PtMo2S3Se3 (P3m1) by HSE06 hybrid DFT (remark: doubtful: it includes the strain energy of another functional's geometry) → heat of formation -0.42 eV/atom
PbGe3Sn2S2Se4 (Amm2) by rev-vdW-DF2 → heat of formation -0.40 eV/atom
FrCsBr2Cl2 (P-1) by r2SCAN meta-GGA (remark: doubtful) → hole effective mass m_h* harmonically averaged over directions 1.406 m₀
ordered Sc0.75Al0.25N (R-3m) by PET-MAD-S 1.6 (machine-learned potential) → volume per atom 10.5 A^3/atom
La2CuSi (Pmm2) by PET-OMat-S (machine-learned potential) → lowest zone-center optical phonon frequency (negative if imaginary) 41.12 cm^-1
ScZrRh2 (P4/mmm) by r2SCAN meta-GGA → density of electronic states g(E) within roughly 0.2 eV on either side of the Fermi level 0.758 states/eV per atom, intraband plasma frequency ω_p (isotropic average) 5.625 eV, in-plane Drude plasma frequency 5.396 eV, c-axis Drude plasma frequency 6.057 eV, directionally averaged resistivity–mean free path product 8.671 10⁻¹⁶ Ω m², resistivity–mean free path product in the basal plane 9.130 10⁻¹⁶ Ω m²
MoPt2Ni (P4/mmm) by r2SCAN meta-GGA → density of electronic states g(E) within roughly 0.2 eV on either side of the Fermi level 0.750 states/eV per atom, ⟨v_F⟩ 3.406 10⁵ m/s, spin polarisation in the vicinity of the Fermi level 64.97 %, highest spin magnetic moment among all atomic sites 1.480 Bohr magnetons
YWN3 (Cmcm) by HSE06 hybrid DFT → calculated bandgap 2.10 eV
CuAu2AsSe4 (I-42m) by r2SCAN meta-GGA → density of electronic states g(E) within roughly 0.4 eV on either side of the Fermi level 0.468 states/eV per atom, frequency of the highest optical mode at Γ in the computed cell 206.6 cm^-1
ordered Ga0.5Al0.5Sb (Pmm2) by DFT (PBEsol) (remark: doubtful: two programs disagree under PBEsol) → average electronic part of the relative permittivity 14.81, directionally averaged long-wavelength refractive index 3.849
zinc blende cadmium sulfide (F-43m) by r2SCAN meta-GGA → volume per atom 25.5 A^3/atom; vs experimental value: volume = 24.81 Å³/atom (diffraction)
MoMn2Pt (P4/mmm) by PET-OMat-S (machine-learned potential) → Voigt–Reuss–Hill shear modulus 94.01 GPa, VRH Young's modulus 219.3 GPa, second-order elastic constant C11 192.3 GPa, second-order elastic constant C12 5.05 GPa, second-order elastic constant C13 112.7 GPa, second-order elastic constant C33 254.9 GPa
alpha-nitrogen (Pa-3), pressurized to 3 GPa by rVV10 → volume per atom 15.3 A^3/atom
In2Al4P3As3 (P3m1), under biaxial strain of -1% in the (0001) plane by HSE06 hybrid DFT → calculated E_g (direct) 1.708 eV, strain-induced change in total energy 2.435 meV per atom, mean in-plane normal stress in the tension-positive convention -1.690 GPa
Ra2LaAsO6 (Fm-3m) by DFT (PBEsol) → static dielectric constant ε_0 22.3
BaAg2Si2 (I4/mmm) by RPA@r2SCAN (remark: doubtful: it includes the strain energy of another functional's geometry) → heat of formation -0.21 eV/atom